La5Sn3Cl (P63/mcm): calculated and measured properties

Lattice constant a: calculated: r2SCAN meta-GGA 9.665 Å | expt.: 9.603 Å (diffraction)
Volume: calculated: r2SCAN meta-GGA 31.22 Å³/atom; DFT (PBEsol) 29.64 Å³/atom; MACE-MPA-0 (machine-learned potential) 31.18 Å³/atom | expt.: 30.57 Å³/atom (diffraction)
Lattice constant c: calculated: r2SCAN meta-GGA 6.954 Å | expt.: 6.89 Å